crystal	symmetry	case	functional	remark	result	lab value
GeSi3C3Sn (11-20) surface	R3m, #160	6.7 Å slab	DFT (LDA)	-	theoretical band gap 0.20 eV	-
baddeleyite-type TaNO	-	-	DFT-PBE	-	lattice constant a 5.006 Å; lattice constant b 5.064 Å; lattice constant c 5.221 Å	a = 4.967, b = 5.035, c = 5.183 Å (baddeleyite (monoclinic), 300 K, powder XRD, on the paper's own axes)
Ru2Al3 intermetallic	I4/mmm, #139	-	PET-MAD-S 1.6 (machine-learned potential)	-	energy of formation -0.76 eV/atom	-
ordered Si0.5Ge0.5	Imm2, #44	As on the Ge site (As_Ge) (site 1 of 5), doped with 10% arsenic	DFT-PBE	-	lattice constant a 3.964 Å; lattice constant b 3.966 Å; lattice constant c 28.00 Å; mean distance from the doped site to its 4 nearest neighbours 2.521 Å; change in volume per atom 0.229 %	-
IrO2 (iridium dioxide)	Pa-3, #205	-	TPSS	doubtful	density of states within about 0.4 eV of the Fermi level 0.615 states/eV per atom	-
ordered MoS0.5Se0.5Te	P3m1, #156	Bi on the Mo site (Bi_Mo) (next to 6 Te), 1 out of 8	DFT (LDA)	-	substitution energy 3.96 eV	-
ordered Hf0.5Ti0.5N (0 1 0) surface	Pmmn, #59	4.4 Å slab	DFT-PBEsol	-	work function 2.84 eV	-
ordered GaAl0.5In0.5O3	R3, #146	Cd on the Ga site (Cd_Ga) (site 2 of 2), 1 out of 8	DFT (r2SCAN)	-	net spin moment of the cell 1 μB; largest spin moment on one atom 0.096 μB	-